r²SCAN+D4 predicts that IP$_{2}$STi$_{3}$ in P3m1, trigonal has an atomic volume of 18.9 Å3/atom. r²SCAN+rVV10 predicts that F$_{30}$MgSr$_{6}$Th$_{6}$ in R-3, rhombohedral has an atomic volume of 15.0 Å3/atom. r²SCAN predicts that La4Sc4PSe10Br in P1 has an atomic volume of 26.0 Å3/atom. r²SCAN+U gives Ca8VMo7O32 in P-4 an atomic volume of 12.9 Å3/atom. r²SCAN+rVV10 gives wurtzite-stannite Ag$_{2}$HgSe$_{4}$Sn an atomic volume of 27.6 Å3/atom. Experiment gives it a volume of 27.13 Å³/atom (diffraction). r²SCANh predicts that Ga$_{17}$In$_{18}$P$_{35}$Sn$_{2}$ in Pmm2, orthorhombic (without spin polarization) has an atomic volume of 23.1 Å3/atom. r²SCAN+U predicts that Mg$_{4}$Mo$_{2}$O$_{9}$ in P-3c1, trigonal (without spin polarization) has an atomic volume of 10.5 Å3/atom. r²SCAN+rVV10 predicts that ClGeN in R3m, rhombohedral has an atomic volume of 16.0 Å3/atom. r²SCAN+rVV10 predicts that Ag2HgSnTe4 in P-42m has an atomic volume of 33.3 Å3/atom. r²SCAN predicts that Ge$_{3}$IrSn in P3$_{1}$21, trigonal has an atomic volume of 18.8 Å3/atom. r²SCAN gives AlNbO$_{4}$ in I4$_{1}$md, tetragonal an atomic volume of 10.3 Å3/atom. r²SCAN predicts that Ge$_{2}$S$_{3}$Sc$_{5}$ in C2/m, monoclinic has an atomic volume of 19.1 Å3/atom. r²SCAN gives SiTc in Pm-3m, cubic an atomic volume of 12.8 Å3/atom. r²SCAN+rVV10 gives C$_{16}$Ca$_{3}$I$_{2}$ in R-3m, rhombohedral an atomic volume of 14.8 Å3/atom. r²SCAN gives GeO$_{6}$Pa$_{2}$ in Cm, monoclinic an atomic volume of 13.3 Å3/atom. r²SCAN gives TiNi14Si in C2/m an atomic volume of 10.7 Å3/atom.